compound	symmetry	system	method	theoretical VBM–CBM gap [eV]	experimental value
PdLi<sub>2</sub>Te<sub>2</sub>	P-3m1, #164	-	r2SCAN+rVV10	0.14	-
Ga<sub>6</sub>Ni<sub>5</sub>Ta<sub>3</sub>	P3m1, #156	no spin	r2SCAN+rVV10	0.00	-
CrAl<sub>2</sub>GaO<sub>6</sub>	R3, #146	-	r2SCAN+U	3.90	-
SbAsTe<sub>2</sub>Se	R3m, #160	-	HSE06 hybrid DFT	0.66	-
Be<sub>18</sub>Fe<sub>2</sub>MoV<sub>2</sub>	Fd-3m, #227	-	r2SCAN meta-GGA	0.00	-
Rb3BAs2	C2/c	-	GW (G0W0 from r2SCAN)	2.83	-
InBiSe<sub>3</sub>	R3m, #160	-	HSE06 hybrid DFT	1.06	InBiSe3 (alloy, R-3m): band gap = 0.85 eV (film, optical)
CuZn2BS4	I-42m	-	DFT (PBE)	2.05	-